{"formula": "Ta2Se9", "sg": "P-1", "xc": "r²SCAN+rVV10", "atomic volume [Å3/atom]": 25.8}
{"formula": "Sc5Sb4S", "sg": "I4/m", "xc": "r²SCAN+rVV10", "atomic volume [Å3/atom]": 23.6}
{"formula": "Sn8TiGeO20", "sg": "Cmm2", "xc": "HSE06", "atomic volume [Å3/atom]": 11.6}
{"formula": "Ba4Mo3O10 (barium molybdenum oxide)", "sg": "Cmce", "case": "spin-unpolarized", "xc": "r2SCAN", "atomic volume [Å3/atom]": 15.3}
{"formula": "Ta4FeGe", "sg": "P4/nbm", "case": "no spin", "xc": "r2SCAN", "atomic volume [Å3/atom]": 16.1}
{"formula": "BaLa2O2 (barium lanthanum oxide)", "sg": "I4/mmm", "xc": "r2SCAN", "atomic volume [Å3/atom]": 34.3}
{"formula": "Mg2Pd2Ga intermetallic", "sg": "C2/c", "xc": "r2SCAN", "atomic volume [Å3/atom]": 17.2}
{"formula": "BeSnP2 (beryllium tin phosphide)", "sg": "I-42d", "xc": "r2SCAN", "atomic volume [Å3/atom]": 19.9}
{"formula": "Ta4Fe4Si7 (tantalum iron silicide)", "sg": "I4/mmm", "xc": "r2SCAN", "atomic volume [Å3/atom]": 13.1}
{"formula": "Y2Cu2Sn intermetallic", "sg": "P4/mbm", "xc": "MS2", "atomic volume [Å3/atom]": 20.8}
{"formula": "NiAs-type RhTe", "xc": "r²SCAN+rVV10", "atomic volume [Å3/atom]": 19.7, "experimental value": "volume 19.51 Å³/atom (diffraction)"}
{"formula": "LiMoN2 (lithium molybdenum nitride)", "sg": "R3m", "xc": "r2SCAN", "atomic volume [Å3/atom]": 9.6}
{"formula": "NbSb6O12", "sg": "R-3", "xc": "r2SCAN", "atomic volume [Å3/atom]": 16.0}
{"formula": "LiNbO3-type SnMgO3", "xc": "r2SCAN", "atomic volume [Å3/atom]": 11.1}
{"formula": "InGeSe", "sg": "R-3m", "xc": "optB86b-vdW", "atomic volume [Å3/atom]": 27.7}
{"formula": "BaRhCd intermetallic", "sg": "C2/m", "xc": "r2SCAN", "atomic volume [Å3/atom]": 28.2}
{"formula": "BeAg2GeS4", "sg": "I-4", "xc": "r2SCAN", "atomic volume [Å3/atom]": 19.8}
{"formula": "Ir3Ge2 (iridium germanide)", "sg": "Cmcm", "xc": "r2SCAN", "atomic volume [Å3/atom]": 14.9}
{"formula": "Sn4SbSe7", "sg": "Cm", "xc": "r²SCAN+rVV10", "atomic volume [Å3/atom]": 26.9}
{"formula": "Sc5Ni2Bi", "sg": "I4/mcm", "xc": "r2SCAN", "atomic volume [Å3/atom]": 20.7}
{"formula": "NaScSnO4", "sg": "Pmc21", "xc": "r²SCAN+rVV10", "atomic volume [Å3/atom]": 11.8}
{"formula": "ordered ZrSe1.5S0.5", "sg": "Pm", "xc": "r²SCAN+rVV10", "atomic volume [Å3/atom]": 25.0}
{"formula": "CeB2O4Cl", "sg": "P-1", "xc": "HSE06+D3", "atomic volume [Å3/atom]": 13.1, "experimental value": "volume 13.26 Å³/atom (diffraction)"}
{"formula": "BeGaAlTe4 (beryllium gallium aluminum telluride)", "sg": "I-4", "xc": "HSE06", "atomic volume [Å3/atom]": 28.9}